Calculations on alpha-zirconium with PBE yield a volume of 23.3 Å3/atom. Measurements on Zr (P63/mmc) find a volume of 23.28 Å³/atom (diffraction).
With PET-OMAD-S (machine-learned potential), we obtain for CaCN2 (R-3m) a volume of 14.3 Å3/atom. Experimentally, CaCN2 (R-3m) has a volume of 14.54 Å³/atom (diffraction).
With mBJ, we obtain for zinc germanium nitride (R-3m) a m_h* (harmonic average over directions) of 0.714 mₑ.
With HSE06, we obtain for Mg2SeS (P4/mmm) (remark: doubtful: it includes the strain energy of another functional's geometry) an energy relative to the composition-weighted average of MgS and MgSe in their Fm-3m forms of 22.15 meV per atom.
Calculations on LiGa (Fd-3m) ((001)-plane biaxial strain: -1%) with vdW-DF2 yield a min. optical phonon freq. at Γ (imag. as negative) of 145.9 cm^-1.
With PBEsol, we obtain for rock salt hafnium nitride (Fm-3m) a formation energy from the elements of -1.88 eV/atom. In experiments on it, the formation enthalpy is -88.2 kcal/mol, or -1.91 eV/atom (B1, 298 K).
With PBEsol, we obtain for NiAs-type titanium arsenide a volumetric mass density of 5.948 g/cc, an average distance from each atom to its closest neighbor of 2.579 Å, a length of lattice vector a of 3.613 Å, a c lattice constant of 6.065 Å and an average of the 6 shortest interatomic distances from the As site of 2.579 Å. As measured, it has a = 3.645, c = 6.109 Å (B8_1, high temperature phase).
With PBEsol, we obtain for CaMgGe (F-43m) a Hill shear modulus of 30.50 GPa, a polycrystalline Young's modulus (Hill) of 74.32 GPa, a highest zone-center phonon frequency of the computed cell of 277.0 cm^-1, an energy relative to the composition-weighted average of Mg2Ge and Ca2Ge in their Fm-3m forms of -63.89 meV per atom, a ν_VRH of 0.218 and a longitudinal acoustic velocity (polycrystalline average) of 5.303 km s⁻¹.